1. AlInPAs (11-20) in R3m, 4.1 Å thin film: PBEsol+D3 calculated VBM–CBM gap 1.97 eV
2. SnTaS3Se in Pm: r²SCAN+rVV10 (remark: doubtful: it includes the strain energy of another functional's geometry) ΔE_f -0.82 eV per atom
3. antifluorite Mg2Ge in Fm-3m: DFT (PBEsol) unit cell dimension a 6.368 angstrom, density 3.118 g/cm3, ⟨d_NN⟩ 2.758 angstrom, minimum nearest-neighbour distance 2.758 angstrom; vs measured: a = 6.364 Å (CaF2 type, powder X-ray diffraction), density 3.091 g/cm³ (CaF2 type, X-ray)
4. Ge2SbGaTe5 in P3m1, Mg_Ga center, 1 of 4 replaced: rev-vdW-DF2 substitution energy E_sub -1.10 eV
5. CaF2 in Fm-3m, neutral O interstitial, 48-atom cell: DFT (PBEsol) net spin magnetisation per cell 2 μB, highest spin magnetic moment among all atomic sites 1.438 μB
6. Nb2LiNaO6 in R3: MACE-MPA-0 (machine-learned potential) V/N 12.0 A^3/atom
7. NiCdCl4 in C2/m: DFT-LDA magnetic moment 0.33 Bohr magnetons per atom
8. ε-TiO, Bi_Ti center (6-fold site), 1 of 18 replaced: DFT (PBE) N(E) within ~0.4 eV of E_F 0.246 states/eV per atom
9. V2ScN2Br in P-6m2: DFT (PBE) unit cell dimension a 3.118 angstrom, c lattice constant 9.373 angstrom, density 5.362 g/cm3, ⟨d_NN⟩ 2.113 angstrom, minimum nearest-neighbour distance 1.997 angstrom
10. Ag4Sc3Mg in Im-3m: DFT (PBE) bulk modulus K 75 GPa
11. zinc-blende SiGe (110) in F-43m, H-terminated 5.9 Å slab: DFT (PBE) electron affinity χ 3.13 eV
12. SnSeS in P2/m: r²SCAN+D3(BJ) V/N 24.7 A^3/atom
13. Cd5Se4Te in F222: DFT (PBE) unit cell dimension a 6.294 angstrom, unit-cell parameter b 6.296 angstrom, c lattice constant 31.33 angstrom, density 5.380 g/cm3, ⟨d_NN⟩ 2.709 angstrom, mean bond length at the Te site for 4-fold coordination 2.830 angstrom
14. ZrHfCo4Si4 in P4/mmm, Al_Co center, with 25% aluminum: DFT (PBE) N(E) within ~0.4 eV of E_F 0.408 states/eV per atom
15. MgS (10-10) in P63mc, 3.5 Å thin film: HSE06@PBE calculated lowest direct bandgap 2.078 eV
16. AsTaO4 in Pnna: DFT (PBE) unit cell dimension a 5.517 angstrom, unit-cell parameter b 11.85 angstrom, c lattice constant 5.065 angstrom, density 6.418 g/cm3, ⟨d_NN⟩ 1.868 angstrom, mean bond length at the As site for 2-fold coordination 1.841 angstrom
17. hexagonal close-packed Ru: DFT (PBE) N(E) within ~0.2 eV of E_F 0.729 states/eV per atom
18. GaAl2Li3O6 (10-10) in P31m, 13.9 Å thin film: r2SCAN meta-GGA ionization potential (IP) 6.16 eV
19. FeNi3, (111) thin film, with a thickness of about 10 Å: revPBE calculated VBM–CBM gap 0.00 eV
20. CaBrCl in P2/m: DFT (PBEsol) (remark: doubtful: the cell's symmetry or starting geometry may have kept it from a lower structure) V/N 30.2 A^3/atom
21. Ag3NaC2O6 in P-3m1: PBEsol+D3 V/N 12.6 A^3/atom
22. VScSi4, (110) thin film, ~8 Å thick, indexed on the ordered crystal's axes, outermost Sc replaced by Mg: DFT-LDA (remark: doubtful: the cells may differ in a second way, such as a distortion that only some of them made, so their differences needn't come from the stated change) electron work function 4.63 eV
23. marcasite-type RuSb2: DFT (PBEsol) V/N 21.0 A^3/atom; vs measured: volume 21.05 Å³/atom (diffraction)
24. RbGa3 in I-4m2: DFT (PBE) ΔE_f -0.16 eV per atom
25. Li4H4SeSO10 in P1: DFT (PBEsol) ΔE_f -1.57 eV per atom
26. AlInSc4BN7 in Cm: PET-OMAD-S (machine-learned potential) V/N 10.8 A^3/atom
27. TiZr2HfO8 in I-42m: DFT (PBEsol) density 6.859 g/cm3, ⟨d_NN⟩ 1.979 angstrom, unit cell dimension a 5.014 angstrom, c lattice constant 10.34 angstrom, mean bond length at the Zr site for 4-fold coordination 2.050 angstrom, mean bond length at the Ti site for 4-fold coordination 1.854 angstrom
28. rock-salt NaCl in Fm-3m, neutral Cl vacancy, 32-atom cell: DFT (PBEsol) net spin magnetisation per cell 1 μB, highest spin magnetic moment among all atomic sites 0.014 μB
29. InGaZnO4 in R3m, Cd substituting for Zn, 1 in 7: r2SCAN meta-GGA substitution energy E_sub 1.04 eV
30. Mg4Ti2SiGeO12 in R3: SevenNet-l3i5+D3(BJ) (machine-learned potential) bulk modulus K 181 GPa
31. PtRuO4 in Cmmm: DFT (PBE) V/N 11.0 A^3/atom
32. BiSbI6 in R3, free-standing 2D crystal, thickness 1 layer: r²SCAN+D3(BJ) electron affinity χ 3.83 eV